Formula  Symmetry  Case  Theory  Remark  Result  measured
delafossite EuCuO$_2$  -  -  PBE  -  DOS within ~0.2 eV of E$_F$ 1.084 states/eV per atom; mean Fermi velocity ⟨v$_F$⟩ 0.985 10⁵ m/s; spin polarization near E$_F$ 100 %; largest atomic spin magnetic moment 6.114 Bohr magnetons  -
CdZnSSe  Pmm2  +3.6% uniaxial strain along [010], other dimensions held  Stillinger-Weber (force field)  -  E$_{strain}$ 11.31 meV atom⁻¹; stress along the uniaxial loading direction (positive for tension) 4.159 GPa  -
Cd1 Se2 Sn1  -  two-dimensional (2D) nanosheet  PBEsol  -  average electron effective mass 0.31 m₀  -
Ga2 In2 Se1 Te3  No. 42  -1.5% (100) biaxial strain  RPBE  doubtful: the gap is so narrow that the bands may be inverted  harmonic average of the effective mass of holes over crystal directions 0.359 m₀  -
Co2 Mn1 Nb2 O8  No. 15  -  PBE+U  -  largest atomic spin magnetic moment 4.610 Bohr magnetons  -
Al1 As2 Ga5 P4  No. 156  -1.6% axial strain in the [11-20] direction  PET-OMat-S (machine-learned potential)  -  volume per atom 22.0 Å³ per atom  -
L11 NiCu  -  -  PBEsol  -  density of states at the Fermi energy 0.787 states/eV per atom; mean Fermi velocity ⟨v$_F$⟩ 3.847 10⁵ m/s  -
Br3 Pb1 Tl1  No. 221  constrained to the KPbBr$_3$ lattice  PBEsol  -  bulk modulus K 21 GPa  -
rock-salt sodium hydride  -  -1% (001) biaxial strain  PBE  -  ε$_s$ 10.0  -
Ba$_2$YNbO$_6$ (BYNO)  No. 225  -1.5% (110) biaxial strain  SevenNet-0 (machine-learned potential)  -  volume per atom 15.4 Å³ per atom  unstrained Ba2YNbO6 (Fm-3m): volume 14.99 Å³/atom (diffraction)
TaOsAuZn  P4mm  at 8 GPa  WC  -  DOS within ~0.2 eV of E$_F$ 0.656 states/eV per atom; mean Fermi velocity ⟨v$_F$⟩ 3.305 10⁵ m/s  -
Ti4VN5  Immm  -  PBEsol  -  lattice parameter a 2.956 Å; length of lattice vector b 4.183 Å; cell length c 14.77 Å; ρ 5.682 g/cm^3; average nearest-neighbor distance ⟨d$_{NN}$⟩ 2.080 Å  -